Simulation summary

1. ordered Sc0.5Al0.5N in P3m1, No. 156, -0.8% equibiaxial strain in (0001): RS-DDH theoretical smallest direct gap 4.429 eV
2. ordered Zr0.5Ti0.5TaMo3 in Amm2, No. 38, -1.5% equibiaxial strain in (001): DFT-r2SCAN density of states within about 0.2 eV of the Fermi level 0.807 states/eV per atom, energy relative to the unstrained cell 7.383 meV/atom, mean in-plane stress, positive in tension -4.814 GPa
3. hexagonal germanium(IV) oxide, uniaxial [1-100] strain of +0.8%: DFT-r2SCAN (remark: without LO-TO splitting) highest zone-center phonon frequency 945 cm⁻¹ [experiment: unstrained GeO2 (P3121): highest zone-centre phonon = 960 cm⁻¹ (Raman)]
4. NaAgSe in P6_3/mmc, No. 194: HLE16 theoretical band gap 1.27 eV
5. ScZrRuPt in I-4m2, No. 119: HSE12s theoretical band gap 0.00 eV
6. Li2SiSe3 in Cc, No. 9: DD-r2SCANH+SOC theoretical smallest direct gap 4.236 eV
7. LaMn2AlGaC in P4mm, No. 99: DFT-r2SCAN net magnetic moment 0.88 μB per atom
8. CdSnTe2 in R-3m, No. 166: DFT-PBEsol density of states within about 0.2 eV of the Fermi level 0.280 states/eV per atom, mean Fermi velocity 6.440 10⁵ m/s, Drude plasma energy (mean over directions) 3.391 eV, Drude plasma energy (in the basal plane) 3.350 eV, Drude plasma energy (along c) 3.473 eV, resistivity times mean free path, ρλ (mean over directions) 28.52 10⁻¹⁶ Ω m²
9. TaVGe in P4/nmm, No. 129: optB88-vdW (remark: doubtful: it includes the strain energy of another functional's geometry) formation energy -0.30 eV per atom
10. Pd4SO3 in I-42m, No. 121: DFT-r2SCAN density 7.534 g/cm³, mean distance to the nearest neighbour 2.087 Å, lattice constant a 4.456 Å, lattice constant c 11.23 Å, mean distance from O to its 4 nearest neighbours 2.088 Å, mean distance from S to its 4 nearest neighbours 2.180 Å
11. Ti6AuPd in Pm-3: EAM (force field) lowest optical phonon at the zone centre (negative if imaginary) 66.49 cm⁻¹
12. LaAu2AgZn2 in P-3m1, No. 164: DFT-r2SCAN density of states within about 0.2 eV of the Fermi level 0.523 states/eV per atom, Drude plasma energy (mean over directions) 5.170 eV, Drude plasma energy (in the basal plane) 5.618 eV, Drude plasma energy (along c) 4.131 eV, resistivity times mean free path, ρλ (mean over directions) 12.59 10⁻¹⁶ Ω m², resistivity times mean free path, ρλ (in the basal plane) 11.02 10⁻¹⁶ Ω m²
13. CaCuGa2Ge in I4mm, No. 107: DFT-PBEsol formation energy -0.43 eV per atom
14. LiNbOsSn in F-43m: SCAN formation energy -0.45 eV per atom
15. Cd4GeS5 in I4/mmm, No. 139: MS1 formation energy -0.42 eV per atom
16. ordered Zn0.25Hg0.75Se in Amm2, No. 38: N12 lowest optical phonon at the zone centre (negative if imaginary) 18.20 cm⁻¹
17. CsLuO2 in P6_3/mmc, No. 194: DFT-r2SCAN lowest optical phonon at the zone centre (negative if imaginary) 47.74 cm⁻¹, mean lattice thermal conductivity at 300 K 8.376 W/(m K), lattice thermal conductivity across the c axis at 300 K 9.883 W/(m K), lattice thermal conductivity along the c axis at 300 K 5.363 W/(m K), mean lattice thermal conductivity at 300 K with a single isotope of each element 8.378 W/(m K)
18. Rb2HfF4Cl2 in C2/m: r2SCAN+D3(BJ) mean electron effective mass 3.94 electron masses
19. NaZnSeH in R-3m, No. 166, +0.75% equibiaxial strain in (11-20): DFT-PBEsol energy relative to the unstrained cell 0.411 meV/atom, mean in-plane stress, positive in tension 0.484 GPa
20. ordered RbMg0.5Cd0.5F3 in Fm-3m, No. 225, +2.25% biaxial strain parallel to (001), zero out-of-plane strain: DFT-r2SCAN mean distance to the nearest neighbour 2.245 Å, shortest distance from F to its first shell of neighbours 2.001 Å, longest distance from F to its first shell of neighbours 2.275 Å
21. TiTaGe in P4/nmm, No. 129: PET-OMAD-S (machine-learned potential) highest zone-centre vibration of the computed cell 262.1 cm⁻¹
22. Ba2SrH3O3Br3 in R3, No. 146: DFT-r2SCAN mean electron effective mass 0.39 electron masses
23. Bi12SnO20 in I23, -3.6% uniaxial strain along [111], other dimensions held: DFT-r2SCAN energy relative to the unstrained cell 6.881 meV/atom, uniaxial stress, positive in tension -3.881 GPa
24. dilithium peroxide in P4_2/mnm, No. 136, at a pressure of 12 GPa: DFT (LDA) volume 7.4 Å³ per atom [experiment: LiO (P63/mmc) at ambient pressure: volume = 8.47 Å³/atom (diffraction)]
25. CaZn2Cu4 in I4/mmm: DFT-r2SCAN resistivity at 300 K 11.8 μΩ cm
26. ordered Ge0.3Si0.7 in R3m, No. 160, -0.75% equibiaxial strain in (0001): DFT-PBEsol theoretical band gap 0.32 eV [experiment: Ge0.3Si0.7 (alloy, amorphous): optical gap = 1.5 eV (film, hydrogenated (a-SiGe:H), Tauc plot)]
27. AgInGa4Te3SSe4 in Cm, No. 8: DFT-HSE06 volume 28.0 Å³ per atom
28. CdAlSbSe in R3m, No. 160: DFT-r2SCAN hole mass (harmonic mean over directions) 0.212 m_e
29. In5GaSe3S3 in P3m1, No. 156, +0.75% equibiaxial strain in (0001): HSE06+D3(BJ) theoretical band gap 1.21 eV
30. PdSiTe in F-43m, No. 216, in the PdGeTe lattice: PBEsol+DMFT largest lasting moment of a d shell in the paramagnet 0.017 μB, largest instantaneous moment of a d shell 0.745 μB, mass enhancement of the quasiparticles 1.013
31. ordered K0.5Rb0.5TlO in Cm, No. 8, -2.4% equibiaxial strain in (010): r2SCAN+D3(BJ) (remark: without LO-TO splitting) highest zone-center phonon frequency 384 cm⁻¹
32. K2TaBiO6 in Fm-3m, No. 225: rev-vdW-DF2 mean electron effective mass 0.26 electron masses